DFT results

With r2SCAN+D3(BJ), we obtain for cesium lithium antimonide (CsLi2Sb) [Pmmn, No. 59] an average electron effective mass of 0.29 m₀.
With DFT-PBEsol, we obtain for Hg4SiGe3Te4 [P3m1] a lowest optical phonon frequency at Γ (imaginary shown as negative) of 43.91 cm^-1.
Calculations on Mg2SnO4 (magnesium orthostannate) [Pbam, No. 55] with DFT-PBEsol yield an energy per atom referenced to the Fd-3m structure of 0.52 meV/atom.
Calculations on intermetallic InHfIr2 [I4/mmm, No. 139] with DFT-PBEsol yield an average DOS within approximately ±0.4 eV of the Fermi level of 0.245 states/eV per atom and a highest Γ-point phonon frequency of the simulation cell of 188.3 cm^-1.
Calculations on intermetallic Y2TiAl9 [P-3m1, No. 164] with DFT-r2SCAN yield a mean atomic volume of 17.8 Å³ per atom.
With DFT-PBEsol, we obtain for Pb4S4SeSr [Imm2, No. 44] a mean atomic volume of 26.5 Å³ per atom.
With DFT-r2SCAN, we obtain for HfTiZrPd [P4mm] a mean atomic volume of 19.0 Å³ per atom.
When unstrained MoN (P63mc) is measured, the volume is 10.01 Å³/atom (diffraction). Calculations on MoN (molybdenum mononitride) [P6_3/mmc, No. 194] (+1% [0001] uniaxial strain) with DFT-PBEsol yield a mean atomic volume of 9.9 Å³ per atom.
Calculations on Al3P2As [Imm2] with rMGGAC yield a harmonic mean of the directional hole effective masses of 0.411 m₀.
Calculations on titanium niobium silicide (Ti3NbSi8) [Cm, No. 8] with DFT-PBEsol yield a polycrystalline P-wave velocity of 8.104 km/s, an isotropic aggregate VS of 4.959 km/s and a θD from the mean sound velocity of 674.8 K.
Calculations on C3Si5 [I-42m] with DFT (LDA) yield a highest Γ-point phonon frequency of the simulation cell of 748.1 cm^-1.
Calculations on intermetallic BaSrCuZn [R3m, No. 160] (in the BaSrPtZn lattice) with DFT-HSE06 yield an average DOS within approximately ±0.2 eV of the Fermi level of 0.681 states/eV per atom.
Calculations on rubidium palladium fluoride (Rb2PdF5) [P4/mmm, No. 123] (P = 7.5 GPa) with DFT-HSE06 yield an average DOS within approximately ±0.2 eV of the Fermi level of 0.051 states/eV per atom.
Calculations on Al2Cu2Se3Te [C2, No. 5] with PET-MAD-S 1.6 (machine-learned potential) yield a modulus of rigidity (Hill average) of 26.20 GPa, an E_VRH of 68.85 GPa, a Poisson's ratio νH in the Hill approximation of 0.314, a polycrystalline P-wave velocity of 4.428 km/s, an isotropic aggregate VS of 2.307 km/s and a θD from the mean sound velocity of 270.2 K.
With DFT-PBEsol, we obtain for NiSn4 [I4/mmm] (-2.4% biaxial strain in the (001) plane) a lowest optical phonon frequency at Γ (imaginary shown as negative) of 40.95 cm^-1.
With GLLB-SC, we obtain for ordered Si0.5Ge0.5 [P3m1, No. 156] a theoretical lowest direct bandgap of 1.150 eV.
With r2SCANh, we obtain for strontium tin fluoride (SrSnF6) [P312, No. 149] (strained +1.8% in shear between [11-20] and [1-100]) a theoretical lowest direct bandgap of 7.709 eV.
Calculations on YAuSn [P63mc] with optB86b-vdW yield a formation enthalpy of -0.88 eV per atom.
Calculations on PSeV [Immm, No. 71] with DFT-r2SCAN yield a theoretical band gap of 0.00 eV.
Calculations on cesium silver bromide (CsAg3Br4) [Pm-3m, No. 221] with WC yield an average electron effective mass of 0.21 m₀.
Calculations on palladium germanide (PdGe2) [Pnnm, No. 58] with DFT-r2SCAN yield a lowest optical phonon frequency at Γ (imaginary shown as negative) of 59.93 cm^-1.
With DFT-PBEsol, we obtain for chalcopyrite-type CuN2P (+1.6% [001] uniaxial strain) a mean atomic volume of 9.5 Å³ per atom.
With DFT-PBEsol, we obtain for NiCu3In2 [P-3m1] (+1.2% biaxial strain in the (10-10) plane) a mean atomic volume of 14.3 Å³ per atom.
With DFT-PBEsol, we obtain for Y2PtP [Amm2] (remark: without LO-TO splitting) an ω_max(Γ) of 250 cm^-1.
With DFT-PBEsol, we obtain for Ag2SnGeCl6 [R3] (remark: without LO-TO splitting) an ω_max(Γ) of 265 cm^-1.
With DFT-r2SCAN, we obtain for SrIrCuZn [R3m] a mean atomic volume of 21.2 Å³ per atom.
With DFT-r2SCAN, we obtain for BrNaO6Pd [P312, No. 149] a static k value of 9.0.
With BEEF-vdW, we obtain for Ni3Sn [P63/mmc] (+2.4% uniaxial strain along [1-100]) (remark: without LO-TO splitting) an ω_max(Γ) of 256 cm^-1.
In the lab, AgCNO (P21/m) shows a highest zone-centre phonon of 2152 cm⁻¹ (powder, FT-IR absorption). Calculations on AgCNO [P2_1/m, No. 11] with PET-MAD-S 1.6+D3(BJ) (machine-learned potential) (remark: without LO-TO splitting) yield an ω_max(Γ) of 2213 cm^-1.
Calculations on Zr2InAl [P4/mmm] with vdW-DF-cx yield a mean atomic volume of 20.3 Å³ per atom.
Calculations on ordered SrMg0.5Zn0.5 [P4/mmm, No. 123] with DFT-HSE06 yield a lowest optical phonon frequency at Γ (imaginary shown as negative) of 75.48 cm^-1.
With DFT-r2SCAN, we obtain for GeO4Ti [Cmmm, No. 65] (remark: doubtful: two programs disagree under PBEsol) a static k value of 55.5.